DFT results

An atomically thin sheet of TaWS2Se2 (-1.6% uniaxial strain in its plane, at right angles to a shortest lattice vector) was studied in DFT-PBEsol (remark: doubtful), where its work function equals 5.6 eV. KNbO3 (Pm-3m) (+2.25% shear strain between [001] and [110]) was studied in GW (G₀W₀@PBE), where its calculated band gap equals 2.5 eV. Within DFT-r2SCAN, Rb3ZnCl5 (I4/mcm) is found to have a calculated band gap of 5.1 eV. GeSi6 (R3m) was studied in DFT-r2SCAN, where its calculated band gap equals 0.7 eV. NbV3O8 (No. 65) (+1.12% shear strain between [001] and [010]) was studied in MACE-MPA-0 (machine-learned potential), where its energy relative to the unstrained cell equals 0.356 meV/atom and its shear stress equals 0.923 GPa. W3MoGeSi7 (Amm2) (-1.5% biaxial strain in the (010) plane) was studied in DFT-r2SCAN, where its volume equals 13 Å³ per atom. L12 AuCu3 (Pm-3m) (on the lattice of PdCu3) was studied in PET-OMAD-S (machine-learned potential) (remark: without LO-TO splitting), where its highest zone-center phonon equals 246 cm⁻¹. Within DFT-PBE, MgZnTe2 (No. 156) is found to have a formation energy of -0.7 eV per atom. Ga2TeSe (No. 166) (-2% biaxial strain in the (11-20) plane) was studied in PET-OMat-S (machine-learned potential), where its volume equals 23 Å³ per atom. Cs2LiGaH4F2 (No. 12) was studied in DFT-PBEsol, where its electron effective mass equals 0.59 electron masses. Ti2NbRu3 (No. 123) was studied in DFT-PBEsol, where its formation energy equals -0.6 eV per atom. RbZrFeAs2 (No. 119) (spins alternating (001) planes) was studied in DFT-PBE, where its magnetic moment equals 0.0 μB per atom. Within MACE-MPA-0+D3(BJ) (machine-learned potential), Y3NbO7 (No. 63) is found to have a shear modulus (Hill average) of 80.39 GPa and a Young's modulus (Hill average) of 203.2 GPa. In the lab, Y3NbO7 (Fm-3m) shows a Young's modulus of 236 GPa. Within DFT-PBEsol, CuInPI (No. 24) (-1.5% biaxial strain in the (100) plane) is found to have an energy relative to the unstrained cell of 2.034 meV/atom and a mean in-plane stress, positive in tension of -0.812 GPa. Within DFT-PBE, InAlNSb (P3m1) (-2% uniaxial strain along [0001]) is found to have a density of states within about 0.2 eV of the Fermi level of 0.198 states/eV per atom and a uniaxial stress, positive in tension of -2.244 GPa. AsAlO3 (No. 160) (at 3 GPa) was studied in HSE06@PBE, where its calculated band gap equals 5.4 eV. GeZrO3 (No. 87) (at 0.5 GPa) was studied in DFT-PBEsol, where its electron effective mass equals 0.47 electron masses. A sheet of BN was studied in HSE06@PBE, where its calculated smallest direct gap equals 6.133 eV. Within DFT-PBEsol, SrAl2ZrO6 (No. 123) is found to have a formation energy of -3.0 eV per atom. Within PET-OMAD-S (machine-learned potential), Pb8STe7 (No. 47) is found to have a formation energy of -0.4 eV per atom. Within DFT-PBEsol, vacancy-ordered double perovskite cesium hexachlorostannate (No. 225) (+2.4% biaxial strain in the (001) plane) is found to have a calculated band gap of 2.6 eV. In the lab, unstrained Cs2SnCl6 (Fm-3m) shows an optical gap of 4.89 eV (powder, diffuse reflectance). Within DFT-r2SCAN, HfSnS4 (No. 164) is found to have an electron effective mass of 0.47 electron masses. SrAgCrF6 (No. 163) was studied in PBE+U, where its volume equals 16 Å³ per atom. Within DFT-PBE, WAl (No. 123) is found to have a formation energy of 0.1 eV per atom.